Calculated properties

PtS2, sheet / LDA / electron affinity 4.76 eV
monoclinic Ba₂Sc₄ZrNbO₁₂ (Pm) / BLYP / theoretical band gap 0.00 eV
LaBiTi2O6 (P4/mmm) / r²SCAN / theoretical band gap 0.00 eV
cubic Pt-Ag-Cu compound Pt₂AgCu (Fm3̄m) / EAM (force field) (remark: without LO-TO splitting) / highest zone-center phonon frequency 167 cm-1
In2GaAl3As6 (Cm) / PBE+D3 / hole mass (harmonic mean over directions) 0.107 m_e
MgEuPdIn3 (P21/m) / PBE+U / lattice constant a 4.612 Å / lattice constant b 7.437 Å / lattice constant c 8.956 Å / β of the conventional cell 104.7 °
monoclinic tin germanide (SnGe₅) (P2₁) / PBEsol / lattice constant a 6.008 Å / lattice constant b 6.077 Å / lattice constant c 7.210 Å / density 6.079 g/cm³ / mean distance to the nearest neighbour 2.510 Å / β of the conventional cell 90.30 °
orthorhombic cobalt boride (CoB) (Pnma), -2.25% (001) biaxial strain, out-of-plane dimension fixed / CHGNet 0.3.0 (machine-learned potential) / energy relative to the unstrained cell 16.69 meV/atom / mean in-plane stress, positive in tension -17.27 GPa
cubic Cu-In-Al compound CuInAl (F4̄3m) / PBE / density of states within about 0.2 eV of the Fermi level 0.327 states/eV per atom / mean Fermi velocity 11.76 10⁵ m/s / shear modulus (Hill average) 33.74 GPa / Young's modulus (Hill average) 87.80 GPa / elastic constant C11 113.4 GPa / elastic constant C12 53.75 GPa
orthorhombic hafnium titanium tantalum nitride (HfTi₂Ta₃N₆) (Pmm2), uniaxially strained by +1.5% along [001] / r²SCAN / density of states within about 0.4 eV of the Fermi level 0.386 states/eV per atom / energy relative to the unstrained cell 2.638 meV/atom / uniaxial stress, positive in tension 4.882 GPa
cubic Zr₄CN₃ (Pm3̄m) / PBE / density 7.034 g/cm³ / mean distance to the nearest neighbour 2.312 Å / lattice constant a 4.624 Å / mean distance from the Zr site to its 6 nearest neighbours 2.312 Å
tetragonal zirconium titanium oxide (ZrTiO₄) (P4̄m2), pressure: 5 GPa / rigid-ion Morse (force field) (remark: without LO-TO splitting) / highest zone-center phonon frequency 931 cm-1; vs experiment: ZrTiO4 (alloy, Pbcn) at ambient pressure: highest zone-centre phonon 799 cm⁻¹ (Raman spectroscopy)
trigonal Sn₂Si₄C₅Ge (P3m1), (0001) biaxial strain, ε = -1% / rev-vdW-DF2 / strain normal to the (0001) plane 0.144 %
1T-TaSe2 (P-3m1), on the lattice of HfSe2 / PBE+D3(BJ) / elastic constant C13 2.48 GPa / elastic constant C33 28.46 GPa / elastic constant C44 15.61 GPa / Poisson's ratio (Hill average) 0.105
tantalum molybdenum telluride (TaMoTe₄), 2D slab / PBE / mean distance to the nearest neighbour 2.784 Å / height between the outermost atoms 4.282 Å / lattice constant a 3.365 Å / lattice constant b 6.548 Å / mean distance from the Ta site to its 8 nearest neighbours 2.864 Å
tetragonal sodium tantalum niobium oxide (Na₂TaNbO₆) (P4/mmm) / SevenNet-0 (machine-learned potential) / bulk modulus 187 GPa
monoclinic Cd₄SeTe₃ (Cm), (100) biaxial strain, ε = -2.4% / PBE / hole mass (harmonic mean over directions) 0.149 m_e / energy relative to the unstrained cell 9.138 meV/atom / mean in-plane stress, positive in tension -1.746 GPa
tetragonal cadmium arsenide (CdAs₂) (I4₁22), +2% (001) biaxial strain, out-of-plane dimension fixed / B3LYP / theoretical band gap 1.01 eV; vs experiment: unstrained CdAs2 (I4122): band gap 1.0 eV (298 K)
Sn2SSe (Amm2), -1% biaxial strain in the (001) plane / rev-vdW-DF2 (remark: doubtful) / theoretical band gap 0.18 eV
monoclinic sodium vanadium sulfide (NaVS₂) (C2/m), (001) biaxial strain, ε = +1.5% / PBE / net magnetic moment 0.00 μB/atom
hexagonal niobium carbide (NbC) (P6₃/mmc) / PBEsol / density of states within about 0.2 eV of the Fermi level 0.481 states/eV per atom
SnGeS₂, 2D slab / LDA / ionization energy 5.11 eV
tetragonal cadmium zinc selenide (CdZn₄Se₅) (I4̄m2), (100) biaxial strain, ε = -1% / Stillinger-Weber (force field) / volume 23.4 Å³/atom
1T-HfSe₂ / CHGNet 0.3.0+D3(BJ) (machine-learned potential) / lowest optical phonon at the zone centre (negative if imaginary) 88.62 cm⁻¹